Simulation summary

At the PBE level, the (11-20) surface of B2NP (space group R3m) (5.8 Å film) shows a calculated bandgap of 1.14 eV.

At the PBE level, a neutral Y-on-Nb antisite in YNbB4 (space group Pmmm) (24-atom cell, from the pure elements) (remark: doubtful: it includes the strain energy of another functional's geometry) shows a ΔE_f of 1.10 eV.

According to rVV10, a two-dimensional structure of rhombohedral Mn2SbPSe6 (space group R3) (number of layers: 1) has a mean NN distance of 2.461 Å, a thickness excluding van der Waals radii of 3.622 Å and an a of 6.550 Å.

According to PBE, the (11-20) surface of CdZnS2 (space group P3m1) (7.9 Å film) has an E_vac − E_VBM of 6.14 eV.

At the PBEsol level, the point defect Mg_Al in wurtzite aluminium phosphide (space group P63mc) (1 out of 18) shows a substitution energy E_sub of 1.22 eV.

According to PW91, rhombohedral ScInAl2O6 (space group R3) (remark: doubtful) has a reciprocal of the direction-averaged inverse hole effective mass of 4.546 mₑ.

At the PBEsol level, a sheet of ScBiSSeTe (remark: doubtful) shows an E_vac − E_CBM of 4.96 eV.

According to PBE, a (100) slab of Ta2Ga3 (~10 Å slab cut parallel to the {310} planes of the cubic parent structure) has an E_vac − E_F of 4.18 eV.

At the HSE06@PBE level, BiSb3Se2Te3S (space group Cm) (remark: doubtful: the step to a band edge, which was taken from another method's bands, may not hold here) shows a calculated bandgap of 0.00 eV.

At the MACE-MPA-0 (machine-learned potential) level, monoclinic YAl4GaN6 (space group C2) shows an arithmetic mean of the Voigt and Reuss shear moduli of 87.04 GPa, a Hill-averaged Young's modulus of 229.2 GPa and a frequency of the highest optical mode at Γ in the computed cell of 728.5 cm-1.

In experiments on ZnO (phase not stated), the electron affinity is 4.1 eV (from conduction band level). At the PBE level, the (001) surface of rock-salt ZnO (space group Fm-3m) (10.7 Å film) shows an E_vac − E_CBM of 4.59 eV.

At the PBEsol level, tetragonal TaWCo6 (space group P4/mmm) (ε_biaxial = -3.6%, strain plane (001)) shows an a of 3.440 Å and a cell parameter along the c axis of 7.382 Å.

At the LDA level, the point defect Mg_i⁰ in trigonal Mg2CdZn3O6 (space group P3m1) (36-atom host supercell) shows a calculated largest eigenvalue gap in the neighborhood of the Fermi level of 0.320 eV and a calculated E_LUMO − E_HOMO of 0.320 eV.

According to HSE06@PBE, a monoclinic Ga6P5As(100) slab (space group C2) (film thickness 17.6 Å) has a calculated direct band gap of 1.698 eV.

According to HSE06, a rhombohedral ordered LiZnP0.5As0.5(11-20) slab (space group R3m) (film thickness 8.3 Å) has an E_vac − E_CBM of 2.56 eV.

At the WC level, a rhombohedral Ga2CO(11-20) slab (space group R3m) (film thickness 4.9 Å) (remark: doubtful) shows an electronic density of states near the Fermi level (within about 0.2 eV) of 0.129 states/eV per atom.

According to PBEsol, a neutral Zn vacancy (4-fold site) in CaZn2AsSb (space group P3m1) (30-atom cell, from the pure elements) has a ΔE_f of 0.89 eV.

According to PBEsol, an orthorhombic Co2PtAl(110) slab (space group Pmmm) (film thickness 4.3 Å) has an E_vac − E_F of 5.02 eV.

At the r2SCAN level, a monoclinic NiCu(110) slab (space group C2/m) (film thickness 4.7 Å) (remark: doubtful: it includes the strain energy of another functional's geometry) shows a surface energy per unit area of 2.27 J m-2.

According to r2SCAN, the point defect B_C (next to 3 Si and 1 Ti) in trigonal HfTi2Si3C6 (space group P31m) (doped with 5.56% boron) has a M_tot per cell of 0.999 μB and a maximum local spin moment of 0.267 μB.

At the PBEsol level, the point defect Al_Ge in A15-type V3Ge (1 out of 8) shows a substitution energy E_sub of 1.06 eV.

According to PBE, stannite-type CCdTS has an atomic volume of 21.8 Å3/atom.

According to PBEsol, the point defect Cd_Ga (next to 1 As and 3 Sb) in trigonal InGa2SbAs2 (space group P3m1) (doped with 12.5% cadmium) has an electronic density of states near the Fermi level (within about 0.4 eV) of 0.121 states/eV per atom.

Measurements on ScAlO3 (Pnma) find a volume of 9.30 Å³/atom (293 K, diffraction). At the PBE level, monoclinic scandium orthoaluminate (ScAlO3) (space group C2/m) shows an atomic volume of 10.7 Å3/atom.